Simulation summary

[a fit to the RPA's screening (on r2SCAN's bands)] Cs₃BO₃ (P6₃/m): reciprocal screening length = 1.28 Å⁻¹
[r2SCAN] KBiP₂O₇ (P1): volume = 15 A^3/atom
[r2SCAN] Li₆GaSi (R3m) (remark: the magnetic order is undecided): net magnetic moment μ = 0.0 μB per atom
[r2SCAN] SrNi (Cmcm): calculated E_g = 0.0 eV
[HSE06] LiBiSe₂ (I4₁/amd): calculated minimum vertical gap between the valence and conduction bands = 1.03 eV
[PBE] DyMg₅ (P2₁/m): bulk modulus B = 39 GPa
[PBE] Gd2CO (R-3m): ρ_calc = 8.82 g/cm³, formation energy with respect to competing phases = 18 meV per atom, E_coh = 6.21 eV/atom, total DOS at the Fermi energy = 0.10 per eV per atom
[HSE06] RbNaCdSe₂ (Pnma): calculated minimum vertical gap between the valence and conduction bands = 2.26 eV
[r2SCAN] U₃PtP₃ (R3m): volume = 22 A^3/atom
[r2SCAN] SnOsSe (Pmn21), no spin: formation energy = -0.1 eV/atom
[HSEsol] Cs3Cd2ZnAs3 (P-62m): volume = 32 A^3/atom
[PBE] Ta₃Cu₂Si₂ (I4/mmm): formation energy = -0.3 eV/atom
[PBE] TlAgTe (P6̄2m): net magnetic moment μ = 0.0 μB per atom
[r2SCAN] LaSc(BO₃)₂ (R3̄): volume = 12 A^3/atom
[HSE06] RbSbS₂ (P1̄): calculated E_g = 2.7 eV
[r2SCAN+U] FeI₂ (C2/m): ρ_calc = 4.98 g/cm³, formation energy with respect to competing phases = -196 meV per atom [experimental value: FeI2 (hexagonal, P-3m1): density 5315 kg/m³ (298 K)]
[r2SCAN+U] CuNiF5 (C2/c): maximum local moment m_max = 1.69 Bohr magnetons, μ_0M = 0.00 T, energy of the lowest non-ferromagnetic order relative to the ferromagnetic state = -105 meV per magnetic atom
[r2SCAN] Ca₂Mo₃O₈ (P6₃mc): volume = 13 A^3/atom
[r2SCAN+U] Li₂NiGaO₄ (P1̄): net magnetic moment μ = 0.0 μB per atom
[r2SCAN] Th5Ge3B (P63/mcm): calculated E_g = 0.0 eV
[r2SCAN] cubic Na₃Bi: ρ_calc = 4.20 g/cm³, formation energy with respect to competing phases = 18 meV per atom, E_coh = 1.87 eV/atom [experimental value: Na3Bi (P63/mmc): density 3.7 g/cm³]
[r2SCAN+U] MnF₄ (Pna2₁), element: Li: average Li insertion potential = 5.50 V, theoretical specific capacity for lithium insertion = 194 mAh/g
[PBE] K₂CrS₂ (Ibam): maximum local moment m_max = 2.80 Bohr magnetons, μ_0M = 0.00 T, energy of the lowest non-ferromagnetic order relative to the ferromagnetic state = -161 meV per magnetic atom
[PBEsol] LaCuSnS₃ (P2₁/m): net magnetic moment μ = 0.0 μB per atom
[r2SCAN] Nd₃O₄Cl (Pmma): formation energy = -3.4 eV/atom
[r2SCAN] Ca₄BiO(BO₃)₃ (Cm): formation energy = -2.9 eV/atom
[r2SCAN+rVV10] PtTe (R3̄m): ρ_calc = 11.69 g/cm³, E_coh = 4.68 eV/atom, total DOS at the Fermi energy = 0.443 per eV per atom
[PBE] PtB (R-3m): volume = 12 A^3/atom [experimental value: PtB (P63/mmc): volume 9.91 Å³/atom (diffraction)]
[r2SCAN] Cr₃O₄(OH)F (Cm): volume = 9 A^3/atom
[r2SCAN] Ta₆SnSi (Pm3̄): ρ_calc = 14.55 g/cm³, formation energy with respect to competing phases = 121 meV per atom, E_coh = 7.12 eV/atom, total DOS at the Fermi energy = 1.23 per eV per atom
[r2SCAN] Ba₂CuWO₆ (C2/c): maximum local moment m_max = 0.68 Bohr magnetons, μ_0M = 0.00 T, energy of the lowest non-ferromagnetic order relative to the ferromagnetic state = -8 meV per magnetic atom
[r2SCAN+U] CoTiCl₅ (C2/m): volume = 24 A^3/atom